DFT results

Within DFT-r2SCAN, NbMo<sub>3</sub>Co<sub>4</sub>Si<sub>4</sub> (Pm) is found to have a volume of 12.6 Å³/atom.

Within DFT-r2SCAN, Ca<sub>4</sub>Si<sub>3</sub>B<sub>18</sub> (I-4m2) is found to have a volume of 11.7 Å³/atom.

Cs<sub>10</sub>As<sub>2</sub>S<sub>3</sub> (P4/mmm) was studied in HSE06+D3, where its volume equals 40.2 Å³/atom.

Ca<sub>2</sub>Y<sub>2</sub>Se<sub>5</sub> (P-3m1) was studied in r2SCAN+rVV10, where its volume equals 27.2 Å³/atom.

Within DFT-r2SCAN, LuSc<sub>5</sub>WN<sub>8</sub> (Immm) is found to have a volume of 12.1 Å³/atom.

SnReTa₂ (#129) was studied in DFT-r2SCAN, where its volume equals 19.1 Å³/atom.

Within r2SCAN+rVV10, Li<sub>2</sub>Pd<sub>4</sub>GeSi (P2<sub>1</sub>/m) is found to have a volume of 13.2 Å³/atom.

Within DFT-HSE06, CaIn2O4 (Fd-3m) is found to have a volume of 14.2 Å³/atom.

Within DFT-r2SCAN, LiMgAl<sub>4</sub>V<sub>6</sub>O<sub>16</sub> (R3m) is found to have a volume of 9.9 Å³/atom.

Within DFT-r2SCAN, Ni<sub>4</sub>Ga<sub>3</sub>Te (R3m) is found to have a volume of 14.4 Å³/atom.

Within SCAN, Ba<sub>3</sub>SiTe<sub>3</sub>Se<sub>2</sub> (Pccn) is found to have a volume of 35.4 Å³/atom.

layered perovskite KLaTiO<sub>4</sub> was studied in DFT-r2SCAN, where its volume equals 14.2 Å³/atom. When KLaTiO4 (P4/nmm) is measured, the volume is 14.20 Å³/atom (298 K, diffraction).

LaTcRuSi<sub>2</sub> (I-4m2) was studied in DFT-r2SCAN, where its volume equals 18.2 Å³/atom.

Within r2SCAN+rVV10, KSn<sub>2</sub>Sb<sub>2</sub> (C2/m) is found to have a volume of 33.3 Å³/atom.

Within r2SCAN+rVV10, KPtBi (I4/mmm) is found to have a volume of 28.6 Å³/atom.

BaCaLuSn<sub>2</sub>Se (Pmmn) was studied in r2SCAN+rVV10, where its volume equals 30.0 Å³/atom.

Rb<sub>2</sub>CuTaSe<sub>4</sub> (Fddd) was studied in r2SCAN+rVV10, where its volume equals 30.3 Å³/atom. Experiment gives it a volume of 31.01 Å³/atom (diffraction).

Within DFT-r2SCAN, TiMnIr2 (Fm-3m) is found to have a volume of 14.5 Å³/atom.

Zr<sub>12</sub>SnTa<sub>2</sub>W<sub>2</sub>O<sub>36</sub> (C2) was studied in DFT-r2SCAN, where its volume equals 12.5 Å³/atom.

Within r2SCAN+rVV10, TlBaBiTeO<sub>6</sub> (P4/nmm) is found to have a volume of 15.2 Å³/atom.

LiH<sub>2</sub>AsO<sub>4</sub> (C2) was studied in r2SCAN+D4, where its volume equals 10.4 Å³/atom. In experiments on LiH2AsO4 (Pna21), the volume is 11.31 Å³/atom (diffraction).

Within DFT-r2SCAN, Mo<sub>15</sub>S<sub>19</sub> (P6<sub>3</sub>/m) is found to have a volume of 20.8 Å³/atom. When Mo15S19 (P63/m) is measured, the volume is 20.46 Å³/atom (diffraction).

Within DFT-HSE06, RbSr<sub>3</sub>Cu<sub>11</sub>CoO<sub>16</sub> (Cm) is found to have a volume of 14.2 Å³/atom.

MgZnS<sub>2</sub> (R3m) was studied in DFT-HSE06, where its volume equals 21.4 Å³/atom.